Calculated properties

Gd3BiO7 (space group Cmcm) was studied in DFT-PBEsol, where its unit-cell parameter a equals 7.554 angstrom, its b lattice parameter equals 10.72 angstrom and its lattice parameter c equals 7.673 angstrom.
Within DFT (r2SCAN), SrMg2PtGe (space group I4mm) is found to have a unit-cell parameter a of 4.451 angstrom, a lattice parameter c of 11.34 angstrom, a volumetric mass density of 5.969 g/cc, a mean distance to the closest neighbouring atom of 2.744 angstrom and a shortest interatomic distance of 2.479 angstrom.
Within DFT (r2SCAN), a substitutional lead impurity at the indium site (PbIn) in InAl4AsSb4 (space group R3m) (1 in 4) is found to have a unit-cell parameter a of 4.359 angstrom, a lattice parameter c of 53.69 angstrom, an average nearest-neighbor distance at the 4-coordinate dopant site of 2.905 angstrom and a ΔV_atom/V_atom of 0.918 %.
Within DFT (r2SCAN), a substitutional boron impurity at the carbon site (BC) in TiTaCN (space group R3m) (1 in 7) is found to have a unit-cell parameter a of 3.092 angstrom, a lattice parameter c of 15.23 angstrom, an average nearest-neighbor distance at the 6-coordinate dopant site of 2.180 angstrom and a ΔV_atom/V_atom of 0.616 %.
In5Al2N3As4 (space group R3m) was studied in DFT (r2SCAN), where its unit-cell parameter a equals 3.878 angstrom and its lattice parameter c equals 67.45 angstrom.
Within DFT (r2SCAN), Y2ZnAl (space group P4/mmm) is found to have a unit-cell parameter a of 3.559 angstrom, a lattice parameter c of 7.274 angstrom, a volumetric mass density of 4.870 g/cc, a mean distance to the closest neighbouring atom of 3.093 angstrom and a shortest interatomic distance of 3.080 angstrom.
Ga2AlB2As5 (space group R3m) was studied in DFT (r2SCAN), where its unit-cell parameter a equals 3.765 angstrom, its lattice parameter c equals 46.64 angstrom, its volumetric mass density equals 4.896 g/cc, its mean distance to the closest neighbouring atom equals 2.238 angstrom and its shortest interatomic distance equals 2.066 angstrom.
Within hybrid DFT (HSE06), Li2TlCl3 (space group P-4m2) is found to have a unit-cell parameter a of 3.869 angstrom, a lattice parameter c of 9.436 angstrom, a volumetric mass density of 3.815 g/cc, a mean distance to the closest neighbouring atom of 2.543 angstrom and an average distance d_avg from Cl to the 2 nearest atoms of 2.392 angstrom.
TiPdSi (space group Pnma) was studied in DFT (r2SCAN), where its unit-cell parameter a equals 6.336 angstrom, its b lattice parameter equals 3.767 angstrom and its lattice parameter c equals 7.388 angstrom. Experimentally, it has a = 6.324, b = 3.779, c = 7.394 Å (quoted from experiment, on the paper's own axes).
A substitutional arsenic impurity at the ruthenium site (AsRu) in Ru2Al3 (space group I4/mmm) (10% As) was studied in DFT (r2SCAN), where its unit-cell parameter a equals 3.117 angstrom, its lattice parameter c equals 14.21 angstrom, its average nearest-neighbor distance at the 14-coordinate dopant site equals 2.863 angstrom and its ΔV_atom/V_atom equals 2.116 %.
Within r2SCAN+D3(BJ), Al substituting for In (site 1 of 4) in In2SeS (space group P63mc) (1 in 24) is found to have a unit-cell parameter a of 3.936 angstrom, a lattice parameter c of 33.14 angstrom, an average nearest-neighbor distance at the 4-coordinate dopant site of 2.493 angstrom and a ΔV_atom/V_atom of -0.724 %.
A substitutional calcium impurity at the strontium site (CaSr) in SrPd2Al (space group R-3m) (1 in 8) was studied in DFT (r2SCAN), where its unit-cell parameter a equals 4.343 angstrom, its lattice parameter c equals 16.09 angstrom, its average nearest-neighbor distance at the 14-coordinate dopant site equals 3.417 angstrom and its ΔV_atom/V_atom equals -1.015 %.
A substitutional tellurium impurity at the tantalum site (TeTa) in double perovskite strontium aluminum tantalate (space group Fm-3m) (1 in 4) was studied in DFT (r2SCAN), where its unit-cell parameter a equals 7.816 angstrom, its average nearest-neighbor distance at the 6-coordinate dopant site equals 2.017 angstrom and its ΔV_atom/V_atom equals 0.850 %.
A substitutional tin impurity at the titanium site (SnTi) in titanium monosulfide (space group P-6m2) (1 in 18) was studied in DFT (r2SCAN), where its unit-cell parameter a equals 3.286 angstrom, its lattice parameter c equals 3.253 angstrom, its average nearest-neighbor distance at the 6-coordinate dopant site equals 2.649 angstrom and its ΔV_atom/V_atom equals 2.552 %.
Within DFT (r2SCAN), a substitutional thallium impurity at the aluminum site (TlAl) (site 1 of 3) in Sr2MgAu3Al4 (space group C222) (1 in 12) is found to have a unit-cell parameter a of 6.347 angstrom, a b lattice parameter of 6.326 angstrom, a lattice parameter c of 11.06 angstrom, an average nearest-neighbor distance at the 4-coordinate dopant site of 2.811 angstrom and a ΔV_atom/V_atom of 1.909 %.
V2Ti2MoC5 (space group R3m) was studied in DFT (r2SCAN), where its unit-cell parameter a equals 3.006 angstrom and its lattice parameter c equals 37.00 angstrom.
La2AuGe (space group Fm-3m) was studied in DFT (r2SCAN), where its unit-cell parameter a equals 7.548 angstrom, its volumetric mass density equals 8.455 g/cc, its mean distance to the closest neighbouring atom equals 3.268 angstrom and its shortest interatomic distance equals 3.268 angstrom.
Within DFT (r2SCAN), Ti4SnC2Se (space group P-6m2) is found to have a unit-cell parameter a of 3.215 angstrom, a lattice parameter c of 12.67 angstrom, a volumetric mass density of 6.047 g/cc, a mean distance to the closest neighbouring atom of 2.311 angstrom and a shortest interatomic distance of 2.147 angstrom.
A substitutional chromium impurity at the gallium site (CrGa) in zinc-blende gallium nitride (space group F-43m) (6.25% Cr) was studied in DFT (r2SCAN), where its unit-cell parameter a equals 4.504 angstrom, its average nearest-neighbor distance at the 4-coordinate dopant site equals 1.953 angstrom and its ΔV_atom/V_atom equals 0.382 %.
A substitutional nickel impurity at the iron site (NiFe) in Fe2TlS2 (space group I4/mmm) (1 in 10) was studied in DFT (r2SCAN), where its unit-cell parameter a equals 3.642 angstrom, its lattice parameter c equals 13.17 angstrom, its average nearest-neighbor distance at the 4-coordinate dopant site equals 2.243 angstrom and its ΔV_atom/V_atom equals 0.393 %.
Within DFT (r2SCAN), Hf substituting for Cu in Au3Cu (space group Pm-3m) (1 in 8) is found to have a unit-cell parameter a of 4.034 angstrom, an average nearest-neighbor distance at the 12-coordinate dopant site of 2.878 angstrom and a ΔV_atom/V_atom of 1.655 %.
Within DFT (r2SCAN), MgWPt2 (space group P4/mmm) is found to have a unit-cell parameter a of 2.798 angstrom and a lattice parameter c of 7.885 angstrom.
Within DFT (r2SCAN), a substitutional carbon impurity at the nitrogen site (CN) in Zn2GeSiN4 (space group I-42m) (1 in 16) is found to have a unit-cell parameter a of 4.311 angstrom, a lattice parameter c of 9.287 angstrom, an average nearest-neighbor distance at the 4-coordinate dopant site of 1.940 angstrom and a ΔV_atom/V_atom of 0.749 %.
Zr3Au2Al (space group I41/amd) was studied in DFT (r2SCAN), where its unit-cell parameter a equals 8.739 angstrom and its lattice parameter c equals 12.36 angstrom.
Within DFT (r2SCAN), a substitutional germanium impurity at the aluminum site (GeAl) in rhombohedral BiAlO3 (1 in 8) is found to have a unit-cell parameter a of 5.384 angstrom, a lattice parameter c of 13.38 angstrom, an average nearest-neighbor distance at the 6-coordinate dopant site of 1.903 angstrom and a ΔV_atom/V_atom of 0.576 %.
Within DFT (r2SCAN), a substitutional sulfur impurity at the oxygen site (SO) (next to 1 W) in h-tungsten(VI) oxide (space group P63/mcm) (1 in 18) is found to have a unit-cell parameter a of 7.554 angstrom, a lattice parameter c of 7.438 angstrom, a mean shortest interatomic distance from the doping site of 2.203 angstrom and a ΔV_atom/V_atom of 5.260 %.
Within hybrid DFT (HSE06), CdCN2 (space group R-3m) is found to have a unit-cell parameter a of 3.570 angstrom and a lattice parameter c of 14.49 angstrom. Measurements on it find a = 3.532, c = 14.555 Å (diffraction).
Within DFT (r2SCAN), Y substituting for Zr (site 1 of 2) in HfZr3O8 (space group C222) (1 in 12) is found to have a unit-cell parameter a of 5.693 angstrom, a b lattice parameter of 10.69 angstrom, a lattice parameter c of 5.693 angstrom, an average nearest-neighbor distance at the 6-coordinate dopant site of 2.219 angstrom and a ΔV_atom/V_atom of 1.175 %.
Within DFT (r2SCAN), a substitutional germanium impurity at the silicon site (GeSi) in TaIrSi (space group F-43m) (1 in 16) is found to have a unit-cell parameter a of 5.921 angstrom, an average nearest-neighbor distance at the 4-coordinate dopant site of 2.601 angstrom and a ΔV_atom/V_atom of 0.207 %.
Sn2HfSiO6 (space group R3) was studied in r2SCAN+rVV10, where its unit-cell parameter a equals 5.065 angstrom, its lattice parameter c equals 20.45 angstrom, its volumetric mass density equals 5.920 g/cc, its mean distance to the closest neighbouring atom equals 1.896 angstrom and its average layer-to-layer distance equals 6.817 angstrom.
C substituting for B in Fe2Rh6B (space group Fm-3m) (1 in 4) was studied in DFT-PBEsol, where its unit-cell parameter a equals 7.726 angstrom, its average nearest-neighbor distance at the 6-coordinate dopant site equals 1.977 angstrom and its ΔV_atom/V_atom equals -0.178 %.
Ba2Sr3InGa5 (space group P-6m2) was studied in DFT (r2SCAN), where its unit-cell parameter a equals 5.906 angstrom and its lattice parameter c equals 10.74 angstrom.